| Compound | Symmetry | Case | Theory | Result | expt. |
|---|---|---|---|---|---|
| Fe2AlB2 MAB phase | - | - | PBEsol | lattice parameter a 2.895 Å; lattice constant b 11.00 Å; unit-cell parameter c 2.795 Å; mass per unit volume 5.983 g cm⁻³; mean distance to the closest neighbouring atom 1.996 Å; minimum first-shell coordination distance d_min of B 1.743 Å | a = 2.924, b = 11.033, c = 2.87 Å (polycrystal, on the paper's own axes) |
| Ni4AuSn | #12 | - | PBEsol | cell volume per atom 13 A^3/atom | - |
| In4GeTe3 | #139 | - | MACE-MPA-0 (machine-learned potential) | cell volume per atom 29 A^3/atom | - |
| orthorhombic TaNi3 | - | uniaxial [100] strain of -1% | r2SCAN | maximum first-shell Ni–neighbour separation r_max 2.696 Å; avg. transverse strain εT 0.288 % | - |